| formula | symmetry | system | theory | remark | result | observed |
|---|---|---|---|---|---|---|
| Mg8Hg3RhS12 | P1 | - | HSE06 | - | computed band-gap energy 2.37 eV | - |
| tetragonal Y₇IrPd₄₀Sn₈ | I4/mmm, tetragonal | - | r2SCAN | - | magnetic moment per atom 0.00 μ_B/atom | - |
| rhombohedral ErLu₂Fe₉ (0001) | R-3m, rhombohedral | - | r2SCAN | - | surface formation energy 1.93 J m-2 | - |
| orthorhombic YRhGe | Pnma, orthorhombic | - | r2SCAN | - | G 61 GPa; Young's modulus E 157 GPa | - |
| orthorhombic Ca₂PO₃N | Pnma, orthorhombic | Y substitutional on Ca (YCa) | r²SCAN, against HSE06's band edges | - | depth of the donor charge transition level from the CBM 0.80 eV; ionization energy of the deepest defect level, measured from the nearer band edge 0.80 eV | - |
| cubic Mg₆SiO₈ | Fm-3m, cubic | - | r²SCAN+U, scaled to measurement | - | Mn²⁺ emission energy (r2SCAN+U) 1.63 eV | - |
| cubic Co₄GeO₈ | F-43m, cubic | - | r2SCAN | - | calculated density 5.75 g/cm3; E_coh 4.87 eV per atom | - |
| Cd2Zn2TeSe3 | C2 | (11-1) surface | HSE06, as a correction to r²SCAN+rVV10 | - | ionization energy (HSE06) 6.02 eV; HSE06 electron affinity of the most stable surface 4.17 eV | - |
| tetragonal BeCdSi₂P₄ | I-4, tetragonal | - | r²SCAN+rVV10 | - | atomic volume 18.8 Å^3/atom | - |
| triclinic Pb₂Mn₂CrO₉ | P-1, triclinic | - | r²SCAN+U | the magnetic order is undecided | maximum local moment m_max 2.60 μB; J_s 0.38 T; min(E_non-FM) − E_FM 0.0 meV per magnetic atom | - |
| tetragonal ordered Ga₀.₂₅Al₀.₇₅As | I-42m, tetragonal | - | r²SCAN+rVV10 | - | atomic volume 22.7 Å^3/atom | - |
| LiAsSe2 | Cc | - | HSE06 | - | computed minimum direct band gap 1.08 eV; computed E_gap with SO coupling 0.88 eV | band gap = 1.11 eV (powder) |
| tetragonal ordered Hg₀.₄Cd₀.₄Zn₀.₂Te (100) | I-4m2, tetragonal | - | r²SCAN+rVV10 | - | semi-local DFT ionization potential (IP) 5.15 eV; electron affinity χ from a semilocal functional 4.59 eV | - |
| orthorhombic IrB₂ (iridium diboride) | Pmmn, orthorhombic | dilute Cu solute | r2SCAN | - | Cu solution enthalpy 0.94 eV; ΔH_sol(Cu) at saturation 1.04 eV; ΔV per Cu atom 5.6 Å³; heat of solution at saturation minus that from the element 0.10 eV | - |
| cubic Sc₁₆Cu₃₂Ga₁₅Sb | Im-3m, cubic | treated as non-magnetic | r2SCAN | - | calculated density 7.01 g/cm3; E_coh 4.06 eV per atom; total DOS at the Fermi energy 0.326 per eV per atom | - |
| B1 magnesium sulfide | - | - | the study of doping limits (r²SCAN, against HSE06's band edges) | - | depth of the n-type pinning level below the bottom of the conduction band 0.10 eV; p-type dopability limit above the valence band edge 0.02 eV | - |
| AgSi29N40 | P1 | - | r2SCAN | - | B_0 234 GPa | - |
| tetragonal Hf₂NbGe₂ | P4/mbm, tetragonal | - | r²SCAN+rVV10 | - | G 104 GPa; Young's modulus E 258 GPa | - |
| rhombohedral Y₂Al₃Si (10-17) | R-3m, rhombohedral | - | r2SCAN | - | surface formation energy 1.24 J m-2 | - |
| trigonal Co₃Si₂ (0001) | P-3m1, trigonal | - | r2SCAN | - | ΔE_H* (r2SCAN) -0.06 eV; ΔE_O* (r2SCAN) -0.08 eV; r2SCAN adsorption energy of H relative to that of O 0.02 eV | - |
| tetragonal Nd₂SbO₂ | I4/mmm, tetragonal | - | r2SCAN | - | B_0 73 GPa | - |
| tetragonal Nb₇InGa₂₄ | P4/mmm, tetragonal | dilute In solute | r2SCAN | with the In on Ga | impurity solution enthalpy 0.47 eV; dopant ΔH_sol at saturation 0.47 eV; change in supercell volume induced by a single dopant atom 7.0 Å³; E_b (solute–vacancy) 0.15 eV | - |
| tetragonal PuSn₂ | I4₁/amd, tetragonal | - | r2SCAN | - | atomic volume 26.2 Å^3/atom | - |
| tetragonal Co₄Pt | I4/m, tetragonal | - | r2SCAN | - | formation enthalpy -0.04 eV per atom | - |
| monoclinic Na₃CaMnN₃ | C2/m, monoclinic | neutral vacancy on the N sublattice (VN), μ_N at the N-rich limit | r2SCAN | - | defect formation energy 0.39 eV | - |
| cubic Ta₃Au₂N | P4₁32, cubic | - | r2SCAN | - | atomic volume 14.9 Å^3/atom | - |
| monoclinic ZrNb₂Te₆ | C2/m, monoclinic | - | rev-vdW-DF2 | - | atomic volume 27.1 Å^3/atom | - |
| rhombohedral GeAs₂Se₄ | R-3m, rhombohedral | Sb substitutional on Se (SbSe) | r²SCAN+rVV10, against HSE06's band edges | - | ionization energy of the deepest defect level, measured from the nearer band edge 0.16 eV; depth of the donor charge transition level from the CBM 0.67 eV; Sb acceptor level above the valence band maximum 0.16 eV | - |
| Zr4NbN4 | I4/m | neutral N vacancy | r2SCAN | - | change in total supercell magnetisation on introducing a vacancy 0.00 μB | - |
| tetragonal Sm₅Zn₄In (001) | P4/mmm, tetragonal | - | r2SCAN | - | surface formation energy 1.22 J m-2 | - |
| K7Ca8Bi8MgCl48 | P1 | - | PBEsol | - | atomic volume 31.1 Å^3/atom | - |
| tetragonal Pd₅Sn₂ | P4/mmm, tetragonal | - | r2SCAN | - | atomic volume 17.3 Å^3/atom | - |